First-principles data

| formula | symmetry | case | functional | remark | result | expt. |
|---|---|---|---|---|---|---|
| LaSrNaF6 | No. 143 | O_F (next to 8 F, 1 La, 1 Na and 2 Sr), x_O = 8.33% | GW (G0W0 from HSE06) | doubtful | calculated largest gap near EF 6.096 eV | - |
| CrCaF5 | No. 15 | Lu_Ca, site fraction 1/4 | HSE06 | - | calculated largest gap near EF 2.951 eV; calculated occupied-unoccupied gap 0.259 eV; total spin moment ms of the cell 13 μ_B; maximum local spin moment 3.246 μ_B | - |
| Pt2SnSe6 | - | two-dimensional (2D) nanosheet | HSE06 | - | calculated largest gap near EF 2.320 eV; calculated occupied-unoccupied gap 2.320 eV | - |
| ordered MgGe0.5Si0.5O3 | No. 14 | neutral V_Si, 40-atom simulation cell | HSE06 | - | calculated largest gap near EF 4.032 eV; calculated occupied-unoccupied gap 0.963 eV; total spin moment ms of the cell 4 μ_B; maximum local spin moment 0.653 μ_B | - |
| andalusite (Al2SiO5) | - | Ni_Al (6-fold site), site fraction 1/8 | PBEsol+SOC | doubtful | calculated largest gap near EF 2.629 eV | undoped Al2SiO5 (andalusite, Pnnm): band gap 9.2 eV (300 K, normal-incidence specular reflectance) |
| monoclinic AgCNS | - | - | DSH | - | calculated largest gap near EF 4.424 eV; calculated occupied-unoccupied gap 4.424 eV | AgCNS (C2/c): band gap 3.4 eV (powder, nanostructure, diffuse reflectance) |
| ordered Mg0.4Cd0.2Zn0.4Se | No. 1 | neutral Zn_Se (next to 1 Cd and 3 Mg), 30-atom simulation cell | HSE06 | - | calculated largest gap near EF 0.951 eV; calculated occupied-unoccupied gap 0.000 eV; maximum local spin moment 0.271 μ_B | - |
| Eu2H3Br | No. 164 | - | HSE06 | - | calculated largest gap near EF 1.016 eV; calculated occupied-unoccupied gap 1.016 eV; maximum local spin moment 6.706 μ_B | - |